| formula | space group | system | method | volume [Å³ per atom] | measured |
|---|---|---|---|---|---|
| V<sub>5</sub>S<sub>4</sub> | I4/m, #87 | +2.4% biaxial strain in the (100) plane | PBEsol | 14 | unstrained V5S4 (I4/m): volume = 14.47 Å³/atom (diffraction) |
| Rb<sub>3</sub>NbSe<sub>3</sub>Te | Cmc2<sub>1</sub>, #36 | Cm order with 40% unlike pairs | PET-OMAD-S+D3(BJ) (machine-learned potential) | 34 | - |
| OsPt<sub>6</sub>Ni | P4/mmm, #123 | - | LDA | 14 | - |
| AgSb2Te4 | R-3m | - | SCAN+rVV10 | 29 | - |